{"compound": "Cd1 Se1 Sn1 Te1", "space_group": "R3m", "system": "neutral vacant tin site, 28-atom supercell, referenced to the pure elements", "method": "PET-OMat-S (machine-learned potential)", "formation energy [eV]": 0.71}
{"compound": "Ge2 O12 Si1 Sn3", "space_group": "P2", "method": "DFT (PBE)", "density [g/cc]": 4.091, "average distance from each atom to its closest neighbor [Å]": 1.784, "a-axis length [Å]": 5.979, "b lattice parameter [Å]": 5.199, "lattice parameter c [Å]": 9.424, "lattice angle β of the conventional cell [degrees]": 91.55}
{"compound": "In1 N5 Sc2 Y2", "space_group": "R3̄m", "system": "selenium-on-nitrogen substitution (next to 6 Sc), 20% Se doping", "method": "DFT (r2SCAN)", "a-axis length [Å]": 3.425, "lattice parameter c [Å]": 42.93, "average distance from the impurity site to the 6 nearest atoms [Å]": 2.715, "volume change per atom [%]": 12.16}
{"compound": "Mn1 P1 S3", "space_group": "C2/m", "method": "DFT-LDA", "remark": "not the ground state", "total magnetic moment per atom [μB per atom]": 0.99}
{"compound": "alpha-Ga₂O₃", "space_group": "R3̄c", "system": "(0001) surface plane, thickness t = 9.0 Å", "method": "revPBE", "IP [eV]": 6.81}
{"compound": "Cu1 S4 Zn1", "space_group": "P2₁/c", "method": "DFT (PBE)", "density of states within about 0.4 eV of the Fermi energy [states/eV per atom]": 0.347}
{"compound": "calcite CaCO₃", "space_group": "R3̄c", "system": "neutral vacant calcium site, supercell size: 40 atoms", "method": "DFT (r2SCAN)", "cell spin magnetic moment [μB]": 2, "highest spin magnetic moment among all atomic sites [μB]": 0.149}
{"compound": "Hf1 Si1", "system": "(100) surface slab, film thickness ~10 Å", "method": "DFT (PBE)", "density of states within about 0.2 eV of the Fermi energy [states/eV per atom]": 0.510}
{"compound": "Ge1 Mg6 Si1 Sn1", "space_group": "Imm2", "system": "(100) surface plane, thickness t = 9.2 Å", "method": "PET-MAD-S 1.6 (machine-learned potential)", "γ_surf [J/m^2]": 0.82}
{"compound": "Nb1 Pd1 S6 Ta1", "system": "freestanding sheet", "method": "DFT (r2SCAN)", "electron work function [eV]": 5.63}
{"compound": "Bi1 S1 Sb1 Te2", "system": "phosphorus-on-tellurium substitution (next to 2 Bi and 1 Sb) in a sheet, 12.5% P doping", "method": "LAK", "calculated largest gap near EF [eV]": 1.029, "calculated HOMO-LUMO energy gap ΔEHL [eV]": 0.000}
{"compound": "Li1 N3 Si2", "space_group": "Cmc2₁", "method": "PBE+D3(BJ)", "remark": "doubtful: it includes the strain energy of another functional's geometry", "heat of formation [eV per atom]": -1.30}
{"compound": "Al3 As2 Sb1", "space_group": "Cm", "system": "neutral arsenic-on-aluminum antisite defect (next to 2 As and 2 Sb), supercell size: 30 atoms", "method": "DFT (r2SCAN)", "calculated largest gap near EF [eV]": 0.543, "calculated HOMO-LUMO energy gap ΔEHL [eV]": 0.543}
{"compound": "Al1 N4 Sc1 Y2", "space_group": "R3m", "system": "(112̄0) surface plane, thickness t = 4.9 Å", "method": "DFT (PBE)", "conduction band minimum below the vacuum level [eV]": 2.90}
{"compound": "YAl4N5", "space_group": "R-3m", "method": "DFT (PBE)", "calculated largest gap near EF [eV]": 0.364, "calculated HOMO-LUMO energy gap ΔEHL [eV]": 0.364}
{"compound": "Al1 O3 Ti1", "space_group": "R3̄", "system": "(112̄0) surface plane, thickness t = 9.9 Å", "method": "DFT (PBE)", "total magnetic moment per atom [μB per atom]": 0.20}
{"compound": "gray antimony (Sb)", "system": "(0001) surface plane, thickness t = 7.4 Å", "method": "PBEsol+SOC", "calculated energy band gap [eV]": 0.00, "measured": "bulk Sb (amorphous): band gap = 0.1 eV"}
{"compound": "Mo1 S2 Te2 W1", "space_group": "Pm", "system": "freestanding sheet, number of layers: 1", "method": "optB86b-vdW", "remark": "doubtful", "conduction band minimum below the vacuum level [eV]": 5.00}
{"compound": "Cl1 K4 P1", "space_group": "R3̄m", "system": "carbon-on-phosphorus substitution, 1 out of 4", "method": "DFT (PBEsol)", "a-axis length [Å]": 5.444, "lattice parameter c [Å]": 25.45, "average distance from the impurity site to the 8 nearest atoms [Å]": 3.087, "volume change per atom [%]": -2.690}
{"compound": "Ge1 Mo1 Si3 W1", "space_group": "Amm2", "system": "neutral tungsten-on-molybdenum antisite defect, supercell size: 36 atoms", "method": "DFT (PBEsol)", "density of states within about 0.4 eV of the Fermi energy [states/eV per atom]": 0.156}
{"compound": "Hf4C3N", "space_group": "R-3m", "system": "S substituting for C (site 2 of 2), 1 in 12", "method": "DFT (PBE)", "density of states within about 0.4 eV of the Fermi energy [states/eV per atom]": 0.210}
{"compound": "As2 Ge2 Te5", "space_group": "P3̄m1", "system": "phosphorus-on-germanium substitution, 1 out of 8", "method": "MACE-MPA-0 (machine-learned potential)", "remark": "doubtful: it includes the strain energy of another functional's geometry", "substitution energy [eV]": 0.94}
{"compound": "rock-salt MgO", "system": "(001) surface plane, thickness t = 4.3 Å", "method": "PBE+D3", "calculated smallest valence-to-conduction band gap at the same k-point [eV]": 3.366, "measured": "bulk MgO (rock-salt, Fm-3m): band gap = 7.8 eV (approximate)"}
{"compound": "Hf1 N6 Ti2 Zr3", "space_group": "Cm", "system": "neutral interstitial nitrogen, supercell size: 36 atoms", "method": "DFT (r2SCAN)", "density of states within about 0.4 eV of the Fermi energy [states/eV per atom]": 0.337}
{"compound": "Ge5 Si1", "space_group": "P3m1", "system": "neutral vacant silicon site, supercell size: 24 atoms", "method": "DFT (PBEsol)", "mean outward NN displacement Δr around the defect [Å]": -0.507, "largest displacement of a host atom [Å]": 1.633}
{"compound": "ε-Cu₃Sb", "system": "(100) surface plane, thickness t = 6.4 Å", "method": "DFT (PBE)", "electron work function [eV]": 4.49}
{"compound": "Bi1 Na1 S2", "system": "(112̄0) surface slab, ~8 Å thick ({110} of the parent cubic lattice), outermost Bi replaced by Y", "method": "DFT (PBEsol)", "calculated energy band gap [eV]": 2.70}
{"compound": "bcc In", "method": "DFT (PBE)", "V/N [Å³/atom]": 27.9, "measured": "In (I4/mmm): volume = 26.14 Å³/atom (diffraction)"}
{"compound": "Mg4 O5 Zn1", "space_group": "R3̄m", "system": "neutral vacant magnesium site (site 1 of 2), supercell size: 40 atoms", "method": "DFT (r2SCAN)", "mean outward NN displacement Δr around the defect [Å]": 0.131, "largest displacement of a host atom [Å]": 0.167}
{"compound": "Co1 Rh1", "space_group": "P6̄m2", "system": "(112̄0) surface plane, thickness t = 4.0 Å", "method": "DFT (PBE)", "electron work function [eV]": 4.48}
{"compound": "SiC", "space_group": "P-6m2", "system": "sheet, 3 layers", "method": "rev-vdW-DF2", "average distance from each atom to its closest neighbor [Å]": 1.787, "thickness d from the bottommost to the topmost atom [Å]": 6.659, "mean interlayer d-spacing [Å]": 3.324}
{"compound": "O2 Si1", "space_group": "Pna2₁", "system": "(100) surface plane, thickness t = 10.2 Å", "method": "hybrid DFT (HSE06)", "conduction band minimum below the vacuum level [eV]": 4.02, "measured": "O2 Si1 (amorphous): electron affinity = 0.9 eV (300 K, approximate)"}